First-principles data

K$_{3}$AlTe$_{3}$ (P2$_{1}$/c) by r2SCAN+rVV10 => formation energy -1.11 eV/atom
LiGe$_{2}$N$_{3}$ (110) (Cmc2$_{1}$) by the study of adsorption in HSE06 (starting from r2SCAN's structures) => HSE06 adsorption energy of NH$_{3}$ -1.43 eV
NiRuS$_{4}$ (P2$_{1}$/c), C interstitial by r2SCAN => volume occupied by a single inserted C atom 13.6 Å³, total magnetic moment of the cell with one extra C atom relative to the pristine cell 0.00 Bohr magnetons
beta-mercury sulfide (F-43m) by HSEsol => V/N 25.0 Å³/atom; vs measured: volume = 25.05 Å³/atom (diffraction)
Y$_{2}$MgTe$_{4}$ (Fd-3m) by r2SCAN+rVV10 => formation energy -1.49 eV/atom
Sc$_{5}$BSe$_{4}$ (C2/m) by r2SCAN => average surface energy γ$_{avg}$ of the Wulff particle 0.74 J/m^2, Wulff area fraction of the main facet family 64 %, flatness of the minimum-surface-energy crystal shape 1.007, particle elongation (Gibbs–Wulff construction) 1.12, Wulff crystal sphericity 0.84, formation energy ΔE$_{f}$ for a 5 nm crystallite -1.514 eV/atom
Ti$_{2}$WGa (001) (P4/mmm) by r2SCAN => r²SCAN adsorption energy E$_{ads}$ of molecularly adsorbed H$_{2}$O -0.80 eV
LiNi2O4 (Imma), (001) surface by r2SCAN+U+rVV10 (remark: may be polar) => surface energy per unit area 1.28 J/m^2
cubic perovskite strontium hafnate by r2SCAN => ρ 7.47 g/cm3, energy relative to competing phases 39 meV per atom, cohesive energy (E$_{coh}$) 6.95 eV/atom; vs measured: SrHfO3 (perovskite): density = 7.74 g/cm³ (from unit-cell volume)
Sc2Ti2O7 (Fd-3m) by HSEsol => calculated band-gap energy 3.99 eV
RuGa2 (Fddd) by r2SCAN => shear modulus 100 GPa, modulus of elasticity in tension 254 GPa
Ti2GeO6 (P42/mnm) by r2SCAN => net magnetic moment μ 0.00 μ_B/atom